Calculated properties

TaNb6Al (Pmm2) by isotropic Eliashberg theory in r2SCAN => superconducting temperature by isotropic Eliashberg theory 4.1 K
Ti2Nb2O9 (Pmmn) by DFT-r2SCAN => magnetic moment 0.0 μB/atom
ReP3(301) surface (Pnma) by DFT-r2SCAN => surface energy 1.5 J/m2
Fe5O4S (P6_3/mmc) by DFT-r2SCAN => volume 11 Å³/atom
KFe3Ti3NbO12 (R3) by r2SCAN+U (remark: the magnetic order is undecided) => magnetic moment 0.6 μB/atom
InPb2 (P-3m1) by DFT-r2SCAN => shear modulus 6 GPa, Young's modulus 16 GPa
Ta3NbN4 (P-6m2) by DFT-r2SCAN => shear modulus 251 GPa, Young's modulus 608 GPa
Sc2ZrRu3 (P4/mmm) by Meep, on r2SCAN => wire-grid extinction ratio at 365 nm 49.2 dB, wire-grid transmittance at 365 nm 60 %
TlBiS2 (thallium bismuth sulfide) (R-3m), temperature: 600, bands: hse06, carriers: electrons, doping: 19 by AMSET without the carriers' screening of phonons (r2SCAN's bands fitted to HSE06's, with spin-orbit coupling) => mobility of electrons at 600 K by AMSET 85 cm²/(V s), mobility of electrons at 600 K by AMSET along the second-best axis 99 cm²/(V s), share of polar phonons in the pure crystal's scattering of electrons at 600 K 98 %, rate at which polar phonons scatter electrons in the pure crystal at 600 K 115.7 per ps, mobility with 10¹⁹ electrons per cm³ at 600 K by AMSET 67 cm²/(V s), conductivity with 10¹⁹ electrons per cm³ at 600 K by AMSET 107 S/cm
SrLa4Pb2GeBi(010) surface (C2/m) by DFT-r2SCAN => work function 4.3 eV
Cd3SeS2 (Fdd2) by r2SCAN+rVV10 => hydrostatic piezoelectric coefficient 0.0 pC/N, least principal strain coefficient in a field along the polar axis -6.3 pC/N, largest piezoelectric shear coefficient 12.7 pC/N, largest coupling of a shear thickness vibration 4.4 %
CuCdPtO4 (P2/m) by r2SCAN+rVV10 => density 8.81 g/cm³, energy above competing phases 244 meV/atom, cohesive energy 3.99 eV/atom
Ni(ClO4)2 (Pa-3) by r2SCAN+U => calculated band gap 3.7 eV
CaY3CO3 (Pm-3m) by DFT-r2SCAN => density 5.25 g/cm³, energy above competing phases 11 meV/atom, cohesive energy 6.41 eV/atom, states at Fermi level 0.17 per eV per atom
Hf3V4O16 (P-1), no spin by r2SCAN+U => calculated band gap 2.8 eV
monoclinic dysprosia by r2SCAN+rVV10 (remark: 4f levels left out) => calculated band gap 4.5 eV [expt.: Dy2O3 (Ia-3): band gap 4.9 eV (optical edge)]
Cs6Al4O8(O2) (Imm2) by DFT-r2SCAN => bulk modulus 21 GPa
K2AuBi (Cmcm), temperature: 600, bands: hse06, carriers: electrons, doping: 19 by phonons at Γ and the response to a field (r2SCAN+rVV10) => static permittivity, as AMSET was given it 14.3, polar phonon's effective energy 10 meV
TaV3O4(PO4)4 (P4) by r2SCAN+U => volume 11 Å³/atom
CsScP2S6 (P312) by an independent-particle absorption spectrum (r2SCAN+rVV10, shifted to HSE06's gap) => long-wave birefringence by independent particles 0.193, spread of the onset of absorption between polarisations 0.00 eV, long-wave refractive index by independent particles 2.12, electronic permittivity by independent particles 4.50, calculated height of the onset of absorption above the band gap 0.07 eV
Mg3B5C (R32) by DFT-r2SCAN => density 2.82 g/cm³, energy above competing phases -2 meV/atom, cohesive energy 5.04 eV/atom, states at Fermi level 0.09 per eV per atom
Gd2Ni2O7 (Fd-3m) by DFT-HSE06 => calculated least direct gap 1.68 eV, calculated band gap with spin-orbit coupling 1.64 eV
Ba3LaZr2Ti2N8 (Cm) by r2SCAN+rVV10 => contrast of the reflectance between polarisations at 1550 nm 62 points
CdAs2 (cadmium diarsenide) (I4_122), temperature: 300, bands: hse06, carriers: holes, doping: 19 by AMSET without the carriers' screening of phonons (r2SCAN's bands fitted to HSE06's, with spin-orbit coupling) => Seebeck coefficient with 10¹⁹ holes per cm³ at 300 K by AMSET 286 μV/K, peak power factor with holes at 300 K by AMSET 22.1 μW/(cm K²), peak power factor with holes at 300 K by AMSET along the best axis 30.4 μW/(cm K²), ratio of the best axis's peak power factor with holes at 300 K by AMSET to the worst axis's at that doping 1.7, peak figure of merit with holes at 300 K for an assumed lattice 0.36